Simulation summary

Compound  Symmetry  Case  Theory  Result  observed
barium cobalt oxide (BaCoO2)  P3_121  -  PBEsol+DMFT at 600 K with no U on the anions  E(α = 5 μm⁻¹) in DMFT (insulator) 2.7 eV; absorption coefficient at a wavelength of 633 nm from dynamical mean-field theory 1.2 per μm; DMFT-calculated reflectivity R at λ = 633 nm 14 %; paramagnetic band gap in the DMFT optical calculation 1.2 eV; DMFT solar absorptance of an insulating film 200 nm thick 23 %  -
wurtzite-derived zinc silicon nitride  -  -  HSE06  min[E_CB2(k) − E_CB1(k)] for k near the CBM (HSE06, up to 5 eV) 1.90 eV  -
pyrite-type nickel disulfide  Pa-3  -  r2SCAN  formation energy per atom -0.4 eV per atom  formation enthalpy -131.4 kJ/mol (298 K)
intermetallic Sr3Pd3Sn  Cmcm  -  r2SCAN+rVV10  incompressibility 54 GPa  -
Sb4O5I2  P2_1/c  -  r2SCAN+D4  mass per unit volume 5.47 g/cm^3; ΔE vs. competing phases 6 meV/atom  -
scandium mercury sulfide (Sc4HgS2)  Cmcm  -  r2SCAN  volume per atom 20 Å³/atom  -
CsCl-type IrSc  -  -  revTPSS  volume per atom 16 Å³/atom  volume 16.48 Å³/atom (diffraction)
CuCdAuSiSe4  I-4  (103) surface  r2SCAN  surface energy 0.2 J/m2  -